First-principles data

Compound & Space group & System & experimental value & Method & Remark & Result \\
\hline
TiPd7 & C2/m & Ni substituting for Pd (next to 12 Pd), 1 in 28 & - & r²SCAN+rVV10 & - & substitution energy 0.45 eV \\
CoI$_3$ & R-3 & two-dimensional crystal, 3-layer & - & GW (G₀W₀@r²SCAN) & - & calculated band gap 2.28 eV \\
Ti$_6$In$_2$O & Fm-3m & - & - & DFT-r2SCAN & - & volume 16.1 Å³ per atom \\
(100)-oriented CaPt$_3$Si surface & I4mm & 8.0 Å thin film & - & N12 & doubtful: it includes the strain energy of another functional's geometry & surface energy 1.41 J/m² \\
(010)-oriented BiAsS$_3$ surface & Pnma & 5.7 Å thin film & - & DFT (LDA) & - & surface energy 0.61 J/m² \\
ZnSiO3 & Pnc2 & (010) surface, 3.6 Å film & - & DFT-HSE06 & - & electron affinity 3.15 eV \\
(100)-oriented Co$_2$PtPd surface & P4/nmm & 5.3 Å thin film & - & GAM & - & density of states within about 0.2 eV of the Fermi level 1.089 states/eV per atom; spin polarisation near the Fermi level -72.34 %; largest spin moment on one atom 2.100 μB \\
triclinic NbS$_3$ & - & Si replacing S (Si$_\text{S}$) (site 4 of 6), 1 out of 24 & undoped NbS3 (P-1): band gap 1.0 eV (photoconduction edge) & GW (G₀W₀@r²SCAN) & - & calculated widest gap near the Fermi level 0.786 eV; calculated gap between filled and empty levels 0.786 eV \\
YPd9In2 & P4/mmm & - & - & DFT-r2SCAN & - & density of states within about 0.4 eV of the Fermi level 0.651 states/eV per atom \\
Sr$_3$Rh$_2$Cu & R-3c & neutral missing Rh atom (v$_\text{Rh}$), 24-atom supercell, referenced to the pure elements & - & r²SCAN+rVV10 & - & formation energy 0.68 eV \\
triclinic BiTaO$_4$ & - & Fe replacing Ta (Fe$_\text{Ta}$) (site 1 of 2), 1 out of 4 & undoped BiTaO4 (P-1): band gap 3.06 eV (powder, UV-vis diffuse reflectance) & DFT-HSE06 & - & calculated widest gap near the Fermi level 1.565 eV; calculated gap between filled and empty levels 1.565 eV; net spin moment of the cell 3 μB; largest spin moment on one atom 2.575 μB \\
(101)-oriented Y$_3$CuZn$_2$ surface & P4/mmm & 13.2 Å thin film & - & WC & - & work function 2.57 eV \\
matlockite-type BiOCl & - & two-dimensional crystal, 2-layer & - & rSCAN & - & electron effective mass 0.29 electron masses \\
In$_6$AlN$_7$ & R3m & Ga replacing Al (Ga$_\text{Al}$), 1 out of 4 & - & DFT-HSE06 & - & substitution energy 1.54 eV \\
GaAl$_2$N$_3$ & C2/m & - & GaAl2N3 (alloy, P63mc): band gap 4.87 eV (film, optical transmittance and reflectance) & HSEsol & - & calculated smallest direct gap 4.871 eV \\
Sc$_3$TaNb$_2$C$_6$ & C2/m & neutral missing C atom (v$_\text{C}$) (site 2 of 2), 36-atom supercell, referenced to the pure elements & - & DFT (LDA) & doubtful: it includes the strain energy of another functional's geometry & formation energy 0.83 eV \\